- cubic vanadium cobalt silicide (VCoSi) (No. 216): LDA hole mass (harmonic mean over directions) 0.620 m_e
- hexagonal intermetallic CoCu (No. 187): RPBE (remark: doubtful: it includes the strain energy of another functional's geometry) formation energy 0.19 eV/atom
- monoclinic scandium indium nitride (Sc5InN6) (No. 12): optB88-vdW theoretical smallest direct gap 1.284 eV
- Janus PtSSe, neutral v_S, 27-atom cell, chemical potentials of the pure elements: PBE+D3(BJ) formation energy 2.22 eV
- hexagonal manganese selenide (MnSe) (No. 194), (10-10) face, d_slab = 6.5 Å: PBEsol (remark: not the ground state) work function 4.77 eV
- monoclinic intermetallic CuSn4AuBi4 (No. 5): PET-OMAD-S (machine-learned potential) lowest optical phonon at the zone centre (negative if imaginary) 25.39 cm⁻¹
- InP, (110) film, about 8 Å thick: PBE electron affinity 3.98 eV
- Ga2C3N6 (R-3c): PBEsol volume 11.5 Å³/atom
- orthorhombic Sb2Te3 (No. 62): MACE-MPA-0+D3(BJ) (machine-learned potential) (remark: without LO-TO splitting) highest zone-center phonon frequency 157 cm-1; vs measured: Sb2Te3 (rhombohedral layered tetradymite type, R-3m): highest zone-centre phonon = 165.3 cm⁻¹ (single crystal, 300 K, Raman spectroscopy)
- monoclinic scandium aluminum indium nitride (Sc2AlIn3N6) (No. 8): PBEsol shear modulus (Hill average) 53.10 GPa, Young's modulus (Hill average) 142.3 GPa, highest zone-centre vibration of the computed cell 633.3 cm⁻¹, energy of mixing from ScInN2 and AlInN2 in the R3m structure 1.569 meV/atom, Poisson's ratio (Hill average) 0.341, longitudinal speed of sound in a polycrystal 6.405 km/s
- Li2AuNiO4 (I-4m2): MACE-MPA-0 (machine-learned potential) (remark: without LO-TO splitting) highest zone-center phonon frequency 545 cm-1
- fcc Ni, Zn_Ni, 1 out of 27: r2SCAN (remark: doubtful: it includes the strain energy of another functional's geometry) substitution energy -0.31 eV